compound  symmetry  case  theory  remark  calculated bandgap [eV]  experiment
SnGeSb4Se4Te4  Cm  -  rVV10  -  0.00  -
ordered In0.5Ga0.5Sb(11-20)  P3m1  4.5-Å-thick slab  GGA-PBEsol  -  1.25  bulk In0.5Ga0.5Sb (alloy, F-43m): band gap = 0.43 eV
In4Al3GaO12  R3  -  HSE06  -  3.75  -
Si2CGe(100)  P-4m2  15.6-Å-thick slab  GGA-PBE  -  0.00  -
Hf3S5Se  R3  sheet, 2 layers  r²SCAN  -  1.45  bulk Hf3S5Se (alloy, P-3m1): band gap = 1.73 eV (300 K, optical absorption edge)
ordered Cd0.5Zn0.5Te(11-20)  R3m  4.5-Å-thick slab  PBE0@PBE  -  3.53  -
Ir2PdNiSi2Ge2  Pm  -  r²SCAN  -  0.00  -
Au2O3(010)  Fdd2  9.6-Å-thick slab  HSE06@PBE  -  1.24  -
InSb(110)  -  9.1-Å-thick slab  LDA  -  0.67  bulk InSb (zincblende, F-43m): band gap = 0.17 eV (300 K)
ordered GeS0.5Se0.5  P2_1/m  -  mBJ  -  1.53  GeS0.5Se0.5 (alloy, Pnma): band gap = 1.28 eV (optical absorption)
GeSi5(100)  I-4m2  5.8 Å thick hydrogen-passivated film  HSE06@PBE  -  2.19  -
GeSb2S2Te2  R3m  2D sheet, number of layers: 1  HSE06  -  0.76  -
Ga2Al2As3P  Fmm2  -  GW (G₀W₀@PBE)  -  1.74  -
ordered Mg0.5Zn0.5O(11-20)  P3m1  9.9-Å-thick slab  HSE06@PBE  -  3.75  Mg0.5Zn0.5O (alloy): band gap = 4.5 eV (film, metastable solid solution)
GaAlAs2  Cm  (010) surface, 4.0 Å film  HSE06@PBE  -  2.37  -
HfZrH4  C2/m  (010) surface, 5.3 Å film  GGA-PBEsol  -  0.00  -
BaSr3F4I4  I4mm  -  HSE06@PBE  -  5.23  -
TiGeO4(001)  P2_1/c  7.4-Å-thick slab  HSE06  -  3.62  -
FeSi-type RuSi  P213  -  HSE06  doubtful: the step to a band edge, which was taken from another method's bands, may not hold here  0.66  band gap = 0.31 eV (activated resistivity)
Sn3Se2S4  P-1  sheet, 1 layer  LDA  -  1.19  -
As2Se3  C2/m  2D sheet, layer count 4  PBE+rVV10L  -  0.61  bulk As2Se3 (amorphous): optical gap = 1.76 eV (298 K, Tauc gap)
AgBiOCl2  Cmcm  2D sheet, number of layers: 1  HSE06@PBE  -  2.58  -
Ta2NbCN2(010)  Amm2  13.8-Å-thick slab  LDA  -  0.00  -
Ni4As3Bi(100)  Imm2  9.2-Å-thick slab  r²SCAN  -  0.00  -